First-principles data

* InGaBi2 (space group Pmm2): PBEsol calculated density 7.236 g/cc, average nearest-neighbor distance 2.792 Å
* γ-MgH2 (space group Pbcn): r2SCAN bulk elastic modulus 52 GPa [measured: bulk modulus 44 GPa (295 K)]
* sulvanite-type Cu3VSe4, started as Cmm2: r2SCAN-L (remark: doubtful: it includes the strain energy of another functional's geometry) ΔE (vs. Imm2 phase) -137.1 meV atom⁻¹
* FeCoAs (space group P-62m): PBEsol+SOC computed bandgap energy 0.00 eV
* In2Al5P3Sb4 (space group R3m): r2SCAN E_form -0.32 eV per atom
* InBiS2 (space group C2/c): MACE-MPA-0 (machine-learned potential) bulk elastic modulus 61 GPa
* MoS2 (space group P63mc): MGGAC D(E) averaged from about 0.2 eV below to about 0.2 eV above EF 0.394 states/eV per atom
* FePtNi4 (space group Cmmm), +4.5% biaxial strain in the (100) plane, other dimensions held: PBEsol net magnetic moment μ 1.00 μB/atom
* CH4N2O (space group P21212): r2SCAN+D3(BJ) lowest optical-branch frequency at the BZ center (negative for an imaginary mode) 91.75 cm-1
* CuAu-ordered CuInS2 (space group P-4m2), +1% uniaxial strain along [110]: WC R(589 nm) 26.22 %, refractive index at 589 nm 2.812, Im(ñ) at 589 nm 0.846, refractive index at 193 nm 1.821, Im(ñ) at 193 nm 1.781 [measured: unstrained CuInS2 (chalcopyrite, I-42d): refractive index 2.6]
* ScBiS3 (space group R3c), -2% biaxial strain in the (0001) plane: PET-OMAD-S (machine-learned potential) mean atomic volume 23.0 Å3/atom
* Ni7PtSn8 (space group P-3m1), -2.25% uniaxial strain along [1-100]: r2SCAN D(E) averaged from about 0.4 eV below to about 0.4 eV above EF 0.435 states/eV per atom, E_strain 3.139 meV atom⁻¹, uniaxial stress (tension positive) -2.654 GPa